Crystal  Space group  Case  Method  Result  measured
monoclinic YGeO3  No. 14  -  r2SCAN  E_f -2.66 eV/atom  -
orthorhombic Sr2Al6O11  No. 58  -  HSE06  theoretical band gap 5.93 eV  -
monoclinic LiOH·H2O  No. 12  -  r2SCAN+rVV10  compression modulus 39 GPa  -
monoclinic MnV4O5  No. 12  -  r2SCAN+U  compression modulus 175 GPa  -
BN  P63/mmc  -  r2SCAN  atomic volume 9.3 Å3/atom  volume 9.04 Å³/atom (diffraction)
tetragonal LiCuP2N4  No. 82  -  AFQMC on cohesion (with the RPA's size correction)  AFQMC cohesive energy 4.57 eV/atom; proportion of the cohesion energy arising from correlation effects 50 %  -
Mn2MoF7  Cc  (111) surface  r2SCAN+U  surface formation energy 0.49 J/m^2  -
LiInSe2  R-3m  -  r2SCAN+rVV10  crystallographic density Dx 5.44 g/cm3; ΔE vs. competing phases 36 meV per atom; energy of cohesion 3.41 eV/atom  LiInSe2 (orthorhombic, Pna21): density 4.47 g/cm³
monoclinic SiC2F8  No. 5  -  optB86b-vdW  E_f -1.93 eV/atom  -
monoclinic Fe3TiO6  No. 12  -  r2SCAN+U  atomic volume 10.9 Å3/atom  -
HgBeSe2  P41212  -  r2SCAN+rVV10  total magnetic moment per atom 0.00 μB/atom  -
tetragonal KMn2AsTe  No. 107  -  r2SCAN+rVV10  E_f -0.75 eV/atom  -
Ti2MoAs5  C2/m  -  r2SCAN+rVV10  atomic volume 17.8 Å3/atom  -
WRe4OsC3  Cmc21  -  r2SCAN  atomic volume 11.6 Å3/atom  -
Tl2GeS3  Cmc21  (100) surface  r2SCAN  ionization potential (IP) 4.84 eV  -
NdMo2O7  Cmcm  -  r2SCAN  atomic volume 12.8 Å3/atom  -